formula, space group, theory, result, measured
Ag2InPaI8, "P-1, no. 2", r2SCAN+rVV10, number of electrons in occupied 4d states per Ag atom 9.9; occupied Ag 4d band centre relative to the VBM -3.38 eV; number of electrons in occupied 5s states per In atom 1.9; occupied In 5s band centre relative to the VBM -2.91 eV; number of electrons in occupied 5p states per In atom 1.1; number of electrons in occupied 6d states per Pa atom 2.8, -
tetraindium tritelluride, "Pnnm, no. 58", HSE06 hybrid DFT, calculated band gap 0.5 eV, band gap 0.48 eV
dhcp gadolinium metal, "P63/mmc, no. 194", r2SCAN meta-GGA, reflectivity at 450 nm 48 %; reflectivity at 550 nm 51 %; reflectivity at 633 nm 50 %; reflectivity at 650 nm 51 %, -
AuCm3O6, P-1, r2SCAN shifted to the HSE06 gap, "n(589 nm) at 41° from the a axis 2.16; refractive index at 589 nm at 33° to the c axis 2.42; n (λ = 589 nm, E at 19° to b) 2.53", -
Mg2Ni, "Fddd, no. 70", r2SCAN meta-GGA, average volume per atom 17 A^3/atom, Mg2Ni (P6222): volume 17.25 Å³/atom (diffraction)
ZrVTe4, "P2/m, no. 10", r2SCAN+rVV10, magnitude of CQ(V) 4.07 MHz; highest pure quadrupole resonance frequency of vanadium 0.786 MHz, -
SrCaCd2O4, "Cmmm, no. 65", r2SCAN meta-GGA, energy separation ΔE to the next valence band 0.18 eV, -
LaAcNi2Sb2, "P-3m1, no. 164", r2SCAN meta-GGA, mean imaginary part of the interband dielectric function from 800 to 2500 nm 18, -
Cr2MnSnN, "P4/mmm, no. 123", r2SCAN+SOC, MAE density 0.17 MJ/m³; magnetic anisotropy ΔE 0.025 meV per magnetic atom, -
Ce3Au2Sb3, "P63/mmc, no. 194", r2SCAN+rVV10, average volume per atom 28 A^3/atom, -
La5Co2Sb, "I4/mcm, no. 140", r2SCAN meta-GGA, magnitude of CQ(Sb) 13.0 MHz; highest pure quadrupole resonance frequency of antimony 3.47 MHz, -
KTl2LaCl6, "P21/c, no. 14", r2SCAN+rVV10, average volume per atom 32 A^3/atom, -